Q: What does DFT (PBE) give for the (010) surface of CuInTe2 (space group C2/m) (4.1 Å film)?
A: The avg. NN distance r<sub>NN</sub> is 2.520 Å, the film thickness t from the outermost nuclear positions is 3.648 Å and the shortest interatomic distance is 2.419 Å.

Q: What does DFT (PBE) give for a (001)-oriented monoclinic AlNbO<sub>4</sub> surface (12.4 Å slab)?
A: The conduction band minimum below the vacuum level is 3.6 eV.

Task: estimate the DFT (PBEsol) result for monoclinic Li<sub>3</sub>AlGa<sub>2</sub>O<sub>6</sub> (space group C2/m, No. 12).
Answer: density ρ 4.848 g cm⁻³, avg. NN distance r<sub>NN</sub> 1.884 Å, lattice parameter along the a axis 8.618 Å, lattice constant b 4.131 Å, cell parameter along the c axis 5.608 Å and lattice angle β of the conventional cell 103.6 deg

Task: estimate the HSE06@PBE result for a (100)-oriented orthorhombic InGa<sub>2</sub>P<sub>2</sub>As surface (space group Imm2, No. 44) (4.0 Å slab).
Answer: VBM depth below vacuum 5.8 eV

Q: What does DFT (PBE) give for neutral Ti<sub>Si</sub> in trigonal Ti<sub>3</sub>Co<sub>3</sub>GeSi<sub>2</sub> (space group P31m, No. 157) (supercell size: 27 atoms)?
A: The DOS within ~0.4 eV of E<sub>F</sub> is 0.719 states/eV per atom.

Q: What does PBEsol+D3(BJ) give for a (110)-oriented vacancy-ordered double perovskite Cs<sub>2</sub>SnCl<sub>6</sub> surface (space group Fm-3m, No. 225) (3.7 Å slab) (remark: doubtful: it includes the strain energy of another functional's geometry)?
A: The surface energy is 0.3 J/m².

Task: estimate the GW (G₀W₀@PBE) result for ScBiSb2Se3Te3 (space group Pm).
Answer: calculated bandgap 1.2 eV

Q: What does PET-MAD-S 1.6+D3(BJ) (machine-learned potential) give for a (0001)-oriented hexagonal WSi<sub>2</sub> surface (space group P6<sub>2</sub>22, No. 180) (4.4 Å slab)?
A: The surface energy is 2.5 J/m².

Q: What does BLYP give for orthorhombic ordered CuAl<sub>0.5</sub>In<sub>0.5</sub>F<sub>4</sub> (space group Immm, No. 71)?
A: The mean atomic volume is 14 A^3/atom.

Task: estimate the DFT-LDA result for rhombohedral Zr<sub>3</sub>Si<sub>3</sub>N<sub>8</sub> (space group R3, No. 146).
Answer: calculated largest gap near E<sub>F</sub> 2.311 eV and calculated highest occupied to lowest unoccupied eigenvalue gap 2.311 eV

Task: estimate the DFT (PBEsol) result for neutral V<sub>Fe</sub> in hexagonal NiFe (space group P-6m2, No. 187) (supercell size: 36 atoms).
Answer: mean radial displacement of the defect's first coordination shell (positive outward) -0.027 Å and maximum host-atom displacement Δr<sub>max</sub> 0.035 Å

Q: What does DFT (PBE) give for a (110)-oriented orthorhombic TiNbSi<sub>4</sub> surface (space group F222, No. 22) (6.2 Å slab) (remark: doubtful: it includes the strain energy of another functional's geometry)?
A: The surface energy is 2.4 J/m².

Task: estimate the DFT (PBEsol) result for a (010)-oriented orthorhombic IrWO<sub>5</sub> surface (space group Amm2, No. 38) (7.8 Å slab).
Answer: avg. NN distance r<sub>NN</sub> 1.869 Å, film thickness t from the outermost nuclear positions 8.403 Å and shortest interatomic distance 1.802 Å

Q: What does DFT (PBEsol) give for rutile (TiO<sub>2</sub>)?
A: The formation energy per atom is -3.1 eV/atom.
In experiments on it, the formation enthalpy is -943.9 kJ/mol (298 K, CODATA review of thermochemical data).

Task: estimate the DFT-LDA result for a (110)-oriented cubic Li<sub>2</sub>AgGe surface (space group Fm-3m, No. 225) (8.7 Å slab).
Answer: DOS within ~0.2 eV of E<sub>F</sub> 0.382 states/eV per atom

Task: estimate the DFT (PBE) result for neutral V<sub>Si</sub> in willemite-II Si<sub>3</sub>N<sub>4</sub> (supercell size: 28 atoms).
Answer: net magnetic moment of the simulation cell (spin only) 4 Bohr magnetons and largest local magnetic moment (spin contribution) 0.444 Bohr magnetons

Q: What does MACE-MPA-0 (machine-learned potential) give for orthorhombic MnFeCo<sub>2</sub> (space group Imm2, No. 44) (remark: without LO-TO splitting)?
A: The highest optical phonon frequency at Γ is 265 1/cm.

Task: estimate the HSE06@PBE result for a (11-20)-oriented rhombohedral ordered Ga<sub>0.5</sub>Al<sub>0.5</sub>P<sub>0.5</sub>Sb<sub>0.5</sub> surface (space group R3m, No. 160) (4.1 Å slab).
Answer: VBM depth below vacuum 5.7 eV

Task: estimate the SevenNet-0 (machine-learned potential) result for tetragonal ordered AlSb<sub>0.5</sub>As<sub>0.5</sub> (space group P-4m2, No. 115).
Answer: frequency of the highest optical mode at Γ in the computed cell 322.4 1/cm and excess enthalpy over a mechanical mixture of F-43m AlAs and F-43m AlSb 17.55 meV per atom

Q: What does DFT (PBEsol) give for orthorhombic Fe<sub>6</sub>Co<sub>3</sub>PdNi<sub>2</sub> (space group Cmmm, No. 65)?
A: The lattice parameter along the a axis is 5.103 Å, the lattice constant b is 15.32 Å and the cell parameter along the c axis is 3.448 Å.

Q: What does DFT (PBEsol) give for trigonal TaNbN (space group P3m1, No. 156)?
A: The lowest optical-branch frequency at the BZ center (negative for an imaginary mode) is 137.1 1/cm.

Task: estimate the DFT (PBEsol) result for a sheet of FeBr2.
Answer: WF 5.1 eV

Task: estimate the RPBE result for neutral V<sub>Ta</sub> in hexagonal ordered Ta<sub>0.25</sub>Nb<sub>0.75</sub>C (space group P-6m2, No. 187) (supercell size: 32 atoms) (remark: doubtful: the average over energy may be far from the value at the Fermi level itself, and can even change the other way).
Answer: DOS within ~0.4 eV of E<sub>F</sub> 0.343 states/eV per atom

Task: estimate the DFT-LDA result for a (10-10)-oriented wurtzite InAs surface (3.8 Å slab).
Answer: VBM depth below vacuum 5.3 eV
As measured, InAs (F-43m) has an ionisation energy of 5.3 eV (photoemission threshold).

Q: What does PET-MAD-S 1.6 (machine-learned potential) give for orthorhombic ordered TiSi<sub>0.75</sub>Ge<sub>0.25</sub> (space group Fmmm, No. 69)?
A: The G<sub>VRH</sub> is 49.49 GPa, the Hill-averaged Young's modulus is 131.8 GPa and the ν (Hill average) is 0.331.

Task: estimate the r2SCAN meta-GGA result for a (10-10)-oriented wurtzite ZnO surface (11.2 Å slab).
Answer: conduction band minimum below the vacuum level 4.7 eV
As measured, it has an electron affinity of 4.6 eV ((10-10) face).

Task: estimate the DFT (PBE) result for a (010)-oriented orthorhombic HfZr<sub>2</sub>CN<sub>2</sub> surface (space group Immm, No. 71) (6.9 Å slab).
Answer: surface energy 1.5 J/m²

Task: estimate the DFT (PBEsol) result for orthorhombic ordered Mg<sub>0.75</sub>Cd<sub>0.25</sub>H<sub>2</sub> (space group Cmmm, No. 65).
Answer: conduction-band effective mass 0.38 m₀

Task: estimate the GFN1-xTB (tight binding) result for neutral V<sub>Se</sub> (next to 3 Mo) in trigonal NbMoS<sub>2</sub>Se<sub>2</sub> (space group P3m1, No. 156) (supercell size: 24 atoms) (remark: doubtful: it relaxed to a cell whose proportions differ from the given one's by over 8%).
Answer: DOS within ~0.4 eV of E<sub>F</sub> 0.618 states/eV per atom

Task: estimate the SevenNet-0 (machine-learned potential) result for orthorhombic CoCuSi<sub>2</sub> (space group Pmn2<sub>1</sub>, No. 31) (remark: doubtful: it relaxed to a cell whose proportions differ from the given one's by over 8%; without LO-TO splitting).
Answer: highest optical phonon frequency at Γ 363 1/cm

Q: What does PBE+D3(BJ) give for VWS2Se2 (space group P-6m2, No. 187)?
A: The electron spin polarization in an energy window around E<sub>F</sub> is -25.78 % and the largest local magnetic moment (spin contribution) is 0.657 Bohr magnetons.

Task: estimate the SevenNet-l3i5 (machine-learned potential) result for neutral v<sub>Mo</sub> (site 1 of 2) in monoclinic WMo<sub>2</sub>VS<sub>8</sub> (space group Cm, No. 8) (24-atom supercell, referenced to the pure elements) (remark: doubtful: it includes the strain energy of another functional's geometry).
Answer: formation enthalpy 4.8 eV